{"formula": "Sr2Au4Zn2Ga", "sg": "I4/mmm", "xc": "r2SCAN meta-GGA", "calculated E_gap [eV]": 0.00}
{"formula": "tetragonal SrPbCdCl₆", "sg": "P4₂nm", "xc": "r2SCAN+rVV10", "calculated E_gap [eV]": 4.19}
{"formula": "orthorhombic BaAg₃Al", "sg": "Cmcm", "xc": "r2SCAN meta-GGA", "calculated E_gap [eV]": 0.00}
{"formula": "PtAg2Au2", "sg": "P-1", "xc": "HSE06 hybrid DFT", "calculated E_gap [eV]": 0.00}
{"formula": "monoclinic CuInZrSe₃", "sg": "P2₁/m", "xc": "HSE06 hybrid DFT", "calculated E_gap [eV]": 0.65}
{"formula": "tetragonal Cs₃Ag₂Cl₂F₅", "sg": "I4/mmm", "xc": "HSE06 hybrid DFT", "calculated E_gap [eV]": 0.23}
{"formula": "orthorhombic ordered K₀.₅Na₀.₅C", "sg": "Pnma", "xc": "HSE06 hybrid DFT", "calculated E_gap [eV]": 5.47}
{"formula": "triclinic KLi₂SnF₈", "sg": "P1̄", "xc": "HSE06 hybrid DFT", "calculated E_gap [eV]": 4.30}
{"formula": "orthorhombic TaClF₈", "sg": "Pcca", "xc": "HSE06 hybrid DFT", "calculated E_gap [eV]": 5.61}
{"formula": "monoclinic Ca₃GaSn₃", "sg": "C2/m", "xc": "HSE06 hybrid DFT", "calculated E_gap [eV]": 0.00}
{"formula": "CaY4Mg5", "sg": "P4/mmm", "xc": "r2SCAN meta-GGA", "calculated E_gap [eV]": 0.00}
{"formula": "tetragonal Hf₂CuBi₃", "sg": "P4̄m2", "xc": "HSE06 hybrid DFT", "calculated E_gap [eV]": 0.00}
{"formula": "cubic EuMn₇O₁₂", "sg": "Im3̄", "xc": "r2SCAN+U", "calculated E_gap [eV]": 0.00}
{"formula": "hexagonal SnI₂", "sg": "P6₃mc", "xc": "HSE06 hybrid DFT", "calculated E_gap [eV]": 2.33, "lab value": "SnI2 (C2/m): optical gap 2.57 eV (the direct exciton band, at 13 K, by polarised reflectivity, on a single crystal)"}
{"formula": "rhombohedral Po", "xc": "HSE06 hybrid DFT", "calculated E_gap [eV]": 0.00, "lab value": "band gap 0 eV (β, simple rhombohedral, metallic, no gap)"}
{"formula": "tetragonal Ba₄CuGa₄", "sg": "P4₂/nmc", "xc": "r2SCAN meta-GGA", "calculated E_gap [eV]": 0.00}
{"formula": "rhombohedral BiSb₃Te₃", "sg": "R3̄m", "xc": "HSE06 hybrid DFT", "calculated E_gap [eV]": 0.00}
{"formula": "cubic NbV₂Ru", "sg": "Fm3̄m", "xc": "r2SCAN meta-GGA", "calculated E_gap [eV]": 0.00}
{"formula": "RbFeBr3", "sg": "C2/c", "xc": "HSE06 hybrid DFT", "calculated E_gap [eV]": 3.79}
{"formula": "monoclinic CdF₄", "sg": "C2/m", "xc": "r2SCAN+rVV10", "calculated E_gap [eV]": 3.36}
{"formula": "K2LiTaO4", "sg": "I-4", "xc": "HSE06 hybrid DFT", "calculated E_gap [eV]": 5.93}
{"formula": "monoclinic RbBa₂OsO₆", "sg": "P2₁/c", "xc": "r2SCAN meta-GGA", "calculated E_gap [eV]": 0.00}
{"formula": "YAlIrO6", "sg": "P-31c", "xc": "HSE06 hybrid DFT", "calculated E_gap [eV]": 1.77}
{"formula": "monoclinic TlYBeF₆", "sg": "P2₁/m", "xc": "HSE06 hybrid DFT", "calculated E_gap [eV]": 6.70}